Calculated properties

* InGaPAs (space group Pmm2): DFT-LDA calculated min. direct gap 0.309 eV
* MgZn2O3 (space group P3m1): HSE06@PBE calculated energy band gap 3.05 eV; vs lab value: MgZn2O3 (alloy, P63mc): band gap 3.99 eV (film, optical transmission)
* ZrN (space group P63/mmc), +0.5% uniaxial strain along [0001]: r2SCAN meta-GGA (remark: without LO-TO splitting) highest phonon wavenumber at q = 0 (without LO–TO splitting) 461 cm^-1
* Ti$_3$Al$_3$C$_5$ (space group P6$_3$/mmc): SCAN density of electronic states g(E) within roughly 0.4 eV on either side of the Fermi level 0.121 states/eV per atom
* Ba3RhNbO7 (space group I4mm): r2SCAN meta-GGA (remark: doubtful) density of electronic states g(E) within roughly 0.4 eV on either side of the Fermi level 0.159 states/eV per atom
* MgZn$_2$Se$_3$ (space group P3m1): MACE-MPA-0 (machine-learned potential) softest optical mode frequency at q = 0 (negative if unstable) 29.34 cm^-1
* Cd$_3$Ag$_2$ (space group P4/mmm): DFT (PBEsol) average volume per atom 18.6 Å3/atom
* SnGeSi$_2$O$_8$ (space group Cmm2): HSE06@PBE calculated min. direct gap 4.377 eV
* PtNi$_2$PdGe$_2$Si$_2$ (space group Pm): PET-OMat-S (machine-learned potential) (remark: without LO-TO splitting) highest phonon wavenumber at q = 0 (without LO–TO splitting) 360 cm^-1
* TiMoN2 (space group P-3m1): DFT (PBE) average volume per atom 9.9 Å3/atom
* copper aluminum ditelluride (space group P3m1), -1% biaxial strain parallel to (0001): DFT (PBE) (remark: without LO-TO splitting) highest phonon wavenumber at q = 0 (without LO–TO splitting) 359 cm^-1
* GeHfO$_3$ (space group Pm-3m): DFT (PBEsol) average volume per atom 13.3 Å3/atom
* C15 ScAl$_2$, +3% biaxial strain parallel to (001): DFT-LDA average volume per atom 18.2 Å3/atom
* Ag2Sn2C3 (space group R3m): DFT (PBEsol) calculated energy band gap 0.00 eV
* SrAl2ZrO6 (space group P4/mmm), on the lattice of BaAl2ZrO6: HSE06@PBE calculated min. direct gap 4.237 eV
* CdB2ZrO6 (space group R-3), -1% biaxial strain in the (0001) plane: HSE06@PBE calculated min. direct gap 6.206 eV
* C, sheet, -0.5% biaxial strain in its plane: r2SCAN meta-GGA work function Φ 4.21 eV
* Co$_2$Ni$_3$CuAl$_6$ (space group Cm), uniaxially strained by -3% along [001]: PET-OMat-S (machine-learned potential) average volume per atom 11.9 Å3/atom
* InAl3N4 (space group P3m1), on the lattice of InGa3N4: r2SCAN meta-GGA (remark: without LO-TO splitting) highest phonon wavenumber at q = 0 (without LO–TO splitting) 773 cm^-1
* calcite-type vanadium borate, -0.5% biaxial strain parallel to (0001): DFT (PBE) a 4.614 Å, unit cell dimension c 14.75 Å, crystallographic density D$_x$ 4.021 g/cm³, mean nearest-neighbour distance 1.515 Å, shortest B–neighbor distance in the first coordination shell 1.385 Å, distance from B to its farthest first-shell neighbor 1.385 Å; vs lab value: unstrained VBO3 (R-3c): a = 4.573, c = 14.32 Å (diffraction)
* Na$_4$Br$_3$Cl (space group Pm-3m), +1% biaxial strain parallel to (001): optB88-vdW reciprocal of the direction-averaged inverse hole effective mass 1.084 m0, energy difference ΔE with respect to the unstrained lattice 0.832 meV atom⁻¹, average in-plane stress (tensile positive) 0.512 GPa
* marcasite-type RuSb2 (space group Pnnm): DFT (PBE) (remark: without LO-TO splitting) highest phonon wavenumber at q = 0 (without LO–TO splitting) 234 cm^-1
* wurtzite ZnSe (space group P63mc): PBE+D3(BJ) K$_0$ 64 GPa; vs lab value: ZnSe (zincblende, F-43m): bulk modulus 62.4 GPa
* InGaTeSe (space group P2/m), at p = 1 GPa: PET-OMat-S (machine-learned potential) average volume per atom 25.9 Å3/atom